Computed values

PET-MAD-S 1.6 (machine-learned potential) predicts that Ni$_{3}$Pt$_{3}$Sn$_{2}$ (space group No. 115) (-1.6% uniaxial strain along [110]) has a volume of 14.5 Å³ per atom.
GGA-PBE gives PtRu$_{2}$ (space group No. 164) a volume of 14.4 Å³ per atom.
GGA-PBEsol gives beta-magnesium pyrophosphate (space group No. 12) a volume of 10.7 Å³ per atom. In the lab, it shows a volume of 10.69 Å³/atom (diffraction).
PET-OMat-S (machine-learned potential) predicts that C$_{2}$MoTi (space group No. 186) (at 6 GPa) has a volume of 11.7 Å³ per atom.